LiCH3S3 (Pna21), neutral H vacancy (site 3 of 3), 64-atom cell / PBE+D3 / net spin moment of the cell: 1 μB / largest spin moment on one atom: 0.465 μB
alpha-PbF2(010) surface, slab thickness = 7.7 Å / LAK / electron affinity: 2.00 eV
Pt2GeSi (P21/m), (010) surface, 7.4 Å film / GGA-PBE / work function: 4.71 eV
half-Heusler NbFeSb, neutral Cu at an interstitial site, supercell of 24 atoms / GGA-PBEsol (remark: doubtful) / net spin moment of the cell: 0.404 μB / largest spin moment on one atom: 0.085 μB
monoclinic ordered NiGe0.5Si0.5(100) surface (P2_1), slab thickness = 9.2 Å / GGA-PBEsol / surface energy: 0.77 J/m²
MgZn4O5 (R3m) / MACE-MPA-0+D3(BJ) (machine-learned potential) / formation energy: -1.82 eV per atom
wurtzite ZnTe(11-20) surface (P6_3mc), slab thickness = 8.6 Å / HSE06@PBE / calculated smallest direct gap: 2.976 eV; vs measured: ZnTe (P63mc): optical gap 3.13 eV (nanostructure, 1.5 nm, (11-20) face, UV-Vis absorption)
La3ThZn2 (Fmm2) / r2SCAN meta-GGA / density: 7.707 g/cm³ / mean distance to the nearest neighbour: 3.057 Å / lattice constant a: 5.149 Å / lattice constant b: 11.41 Å / lattice constant c: 11.43 Å / mean distance from Th to its 15 nearest neighbours: 3.674 Å
BiSb3Se3Te3, two-dimensional (2D) nanosheet / HSE06 hybrid DFT (remark: doubtful) / electron affinity: 4.57 eV
InGa2Se3, sheet / GGA-PBEsol / formation energy: -0.50 eV per atom
full-Heusler CrCo2Al(110) surface, slab thickness = 4.0 Å / GGA-PBEsol / calculated band gap: 0.00 eV; vs measured: bulk CrCo2Al (L2_1, Fm-3m): band gap 0 eV (metallic, no gap)
tetragonal Nb4CN2(100) surface (I-4m2), slab thickness = 6.6 Å / r2SCAN+SOC (remark: doubtful: it includes the strain energy of another functional's geometry) / surface energy: 1.73 J/m²
rhombohedral Zr2FeCo3 (R-3m) / GGA-PBE / lattice constant a: 4.971 Å / lattice constant c: 11.75 Å
orthorhombic Ag2CuSn (Pmm2) / DFT-LDA / density of states within about 0.4 eV of the Fermi level: 0.268 states/eV per atom
rhombohedral C3Si(11-20) surface (R3m), slab thickness = 7.1 Å / GGA-PBE / surface energy: 2.05 J/m²
γ-AgI, Co at the Ag position, substituted fraction x = 1/16 / GGA-PBEsol (remark: doubtful: the moment doesn't fit the electron count, so bands are partly filled on this k-mesh) / net spin moment of the cell: 2.25 μB / largest spin moment on one atom: 1.860 μB
monoclinic ordered ZnTe0.5Se0.5 (Cm) / PBE+U / electron effective mass: 0.11 electron masses
Mg4SSe3 (P-6m2) / r2SCAN meta-GGA / calculated band gap: 2.90 eV
rhombohedral CaHfNP (R3m) / PET-OMat-S (machine-learned potential) / elastic constant C44: 82.62 GPa / Poisson's ratio (Hill average): 0.251 / longitudinal speed of sound in a polycrystal: 5.547 km/s / transverse speed of sound in a polycrystal: 3.200 km/s / elastic Debye temperature: 414.1 K
tetragonal MnCuCdAl (P4mm) / DFT-LDA / density of states within about 0.2 eV of the Fermi level: 0.409 states/eV per atom / mean Fermi velocity: 4.980 10⁵ m/s / spin polarisation near the Fermi level: -7.53 % / largest spin moment on one atom: 2.995 μB
Nb2W2SSe7 (Pm) / r2SCAN+rVV10 / calculated band gap: 0.00 eV
orthorhombic ordered Sn0.5Si0.5O2 (Cmmm), neutral Sn antisite on the Si site, +1.5% biaxial strain in the (010) plane ({110} in the parent tetragonal cell), 24-atom supercell / GGA-PBEsol / mean outward shift of the defect site's first shell of neighbours: 0.183 Å / largest shift of a host atom: 0.216 Å
bcc Fe (Im-3m), (001) surface, 9.9 Å film / GGA-PBE / magnetic moment: 2.54 μB per atom
cubic Y3TlSi (Pm-3m) / GGA-PBE / calculated band gap: 0.00 eV
cubic Co3Au (Pm-3m) / GGA-PBEsol / bulk modulus: 209 GPa
cristobalite-type GeO2 (P4_12_12) / HSE06@PBE / calculated widest gap near the Fermi level: 5.321 eV / calculated gap between filled and empty levels: 5.321 eV; vs measured: GeO2 (amorphous): optical gap 5.63 eV
delta′-Ti2N(110) surface, slab thickness = 4.4 Å / vdW-DF-cx / work function: 3.40 eV
monoclinic Mg3CuCl8 (P2/m) / PBE+D3(BJ) / magnetic moment: 0.08 μB per atom
hexagonal ordered TiSi0.5Ge0.5 (P-6m2), As at the Ge position, dopant: As, 25% / rSCAN (remark: doubtful: the average over energy may be far from the value at the Fermi level itself, and can even change the other way) / density of states within about 0.4 eV of the Fermi level: 0.515 states/eV per atom
trigonal Ca2SbCl(11-20) surface (P3m1), slab thickness = 11.4 Å / GGA-PBEsol / surface energy: 0.51 J/m²
monoclinic Mg2ZnO3(100) surface (C2/m), slab thickness = 12.8 Å / HSE06@PBE / electron affinity: 2.43 eV
pyrite-type PtBi2(001) surface, slab thickness = 13.4 Å / PET-OMat-S (machine-learned potential) / surface energy: 0.39 J/m²